Simulation summary

BEEF-vdW predicts that CmNiSi3 [I4mm] (compare: structure) has a BEEF-vdW formation energy of -0.543 eV atom⁻¹, a BEEF-vdW ensemble standard deviation of the formation energy of 0.185 eV atom⁻¹, a BEEF-vdW error estimate for the energy above the trial's reported lower-lying structure of 43 meV atom⁻¹ and a percentage of ensemble members favoring it over the trial's reported lower-energy structure of 34 %. BEEF-vdW predicts that C54-titanium disilicide (compare: structure) has a BEEF-vdW formation energy of -0.531 eV atom⁻¹, a BEEF-vdW ensemble standard deviation of the formation energy of 0.237 eV atom⁻¹, a BEEF-vdW error estimate for the energy above the trial's reported lower-lying structure of 33 meV atom⁻¹ and a percentage of ensemble members favoring it over the trial's reported lower-energy structure of 41 %. Experiment gives TiSi2 (Fddd) a formation enthalpy of -170 kJ/mol (give or take 0.029, by high-temperature calorimetry). BEEF-vdW predicts that rhombohedral ThCs2B6O12 [R-3, No. 148] (compare: mixture) (remark: relaxed again to a c axis 9% longer than its try's) has a BEEF-vdW formation energy of -2.642 eV atom⁻¹, a BEEF-vdW ensemble standard deviation of the formation energy of 0.232 eV atom⁻¹, an ensemble error estimate for the energy with respect to the mixture of competing phases of 26 meV atom⁻¹ and a fraction of the ensemble in which it is lower in energy than the mixture of competing phases of 62 %. BEEF-vdW predicts that Y2PdAg [Fm-3m] (compare: mixture) has a BEEF-vdW formation energy of -0.590 eV atom⁻¹, a BEEF-vdW ensemble standard deviation of the formation energy of 0.114 eV atom⁻¹, an ensemble error estimate for the energy with respect to the mixture of competing phases of 14 meV atom⁻¹ and a fraction of the ensemble in which it is lower in energy than the mixture of competing phases of 5 %. BEEF-vdW gives hexagonal Al6Th2Tb [P6/mmm, No. 191] (compare: mixture) a BEEF-vdW formation energy of -0.450 eV atom⁻¹, a BEEF-vdW ensemble standard deviation of the formation energy of 0.088 eV atom⁻¹, an ensemble error estimate for the energy with respect to the mixture of competing phases of 46 meV atom⁻¹ and a fraction of the ensemble in which it is lower in energy than the mixture of competing phases of 35 %. BEEF-vdW predicts that Pt2GaPb2 [P-3m1] (compare: unasked) has a BEEF-vdW formation energy of -0.286 eV atom⁻¹ and a BEEF-vdW ensemble standard deviation of the formation energy of 0.066 eV atom⁻¹. BEEF-vdW predicts that Co2HfGe [Fm-3m] (compare: mixture) has a BEEF-vdW formation energy of -0.414 eV atom⁻¹, a BEEF-vdW ensemble standard deviation of the formation energy of 0.082 eV atom⁻¹, an ensemble error estimate for the energy with respect to the mixture of competing phases of 52 meV atom⁻¹ and a fraction of the ensemble in which it is lower in energy than the mixture of competing phases of 21 %.